Calculated properties

crystal & space group & case & theory & lowest optical phonon frequency at Γ (imaginary shown as negative) [cm^-1] & average high-frequency dielectric constant & isotropically averaged refractive index n(λ → ∞) & birefringence Δn (n_e − n_o) & observed \\
\hline
gamma-Ge3N4 & Fd-3m & at 10 GPa & DFT (r2SCAN) & 161.3 & 6.056 & 2.461 & 0.000 & Ge3N4 (Fd-3m) at ambient pressure: refractive index = 2.4 (Brillouin scattering combined with laser ultrasonics) \\